With PBEsol, we obtain for Y2HfSiO7 (space group No. 8) an E_f of -3.45 eV per atom. With PET-MAD-S 1.6 (machine-learned potential), we obtain for TiSiC2 (space group P3m1) a frequency of the lowest Γ-point optical mode (negative values denote imaginary frequencies) of 123.0 cm⁻¹. Calculations on CsYGa4H4 (space group No. 10) with PET-OMat-S (machine-learned potential) yield a G_H of 23.39 GPa and a Hill-averaged Young's modulus of 58.06 GPa. Calculations on SiC7 (space group No. 215) (biaxial ε_∥ = +1%, (001) plane) with PBE yield a density of 3.311 g/cm3, an avg. NN distance r_NN of 1.641 Å, a smallest first-neighbour distance of silicon of 1.772 Å, a maximum first-shell bond length around silicon of 1.772 Å and an out-of-plane strain ε_⊥ for the (001) orientation of -0.408 %. With WC, we obtain for RbCdF3 (rubidium cadmium trifluoride) (space group No. 221) (-2.25% biaxial strain parallel to (110), zero out-of-plane strain) an electron effective mass m* of 0.42 m₀. With r2SCAN, we obtain for LaNi3B2 (space group P6/mmm) an E_f of -0.32 eV per atom. With PBEsol, we obtain for coesite (silicon dioxide) (biaxial ε_∥ = -3%, (001) plane) a calculated smallest direct gap of 6.037 eV. When unstrained SiO2 (P42/mnm) is measured, the optical gap is 8.75 eV (single crystal, 290 K, optical absorption threshold). Calculations on LaTiAsO6 (space group P312) with SevenNet-l3i5 (machine-learned potential) yield a frequency of the lowest Γ-point optical mode (negative values denote imaginary frequencies) of 97.42 cm⁻¹. Calculations on Fe4Co3Pt (space group P4/mmm) with LDA yield a magnetic moment per atom of 2.00 μ_B/atom. With r2SCAN+D3(BJ), we obtain for NbPtS2Se2 (space group No. 156) a frequency of the lowest Γ-point optical mode (negative values denote imaginary frequencies) of 29.37 cm⁻¹. Calculations on WVS4 (space group No. 187) (sheared by +4.5% between the [0001] and [11-20] axes) with PBEsol yield a magnetic moment per atom of 0.07 μ_B/atom. With HSE06, we obtain for B4N3P (space group No. 25) a calculated electronic band gap of 2.13 eV.